Computed values

crystal	space group	theory	remark	V/N [Å3/atom]	observed
hexagonal Al$_{2}$CuAgTi$_{2}$	#187	HSEsol+SOC	-	15	-
hexagonal Ta$_{4}$SbC$_{2}$As	#187	SCAN	-	15	-
tetragonal MnCaSrSeO$_{6}$	#82	HSE06	not the ground state	11	-
θ-Al2O3	C2/m	PBEsol	-	9	volume 9.37 Å³/atom (diffraction)